DFT results

Compound & Space group & Theory & Remark & Highest zone-center phonon frequency [cm-1] & lab value \\
\hline
monoclinic In$_{2}$S$_{3}$ & No. 12 & r²SCAN+D3(BJ) & without LO-TO splitting & 371 & In2S3 (beta, I41/amd): highest zone-centre phonon = 368 cm⁻¹ (300 K, Raman) \\